DFT results

## Pb16CrTi15O48 in Fm-3m
PBEsol results
net magnetization: 0.03 μB/atom

## matlockite-type barium bromide fluoride
r²SCAN+rVV10 results
calculated band gap E_g: 5.31 eV
measured: optical gap = 7.6 eV (excitation spectrum threshold)

## CaMnC in P42/nnm
r2SCAN results
formation energy per atom: 0.05 eV per atom

## thortveitite-type scandium pyrosilicate
r²SCAN+rVV10 results
formation energy per atom: -3.49 eV per atom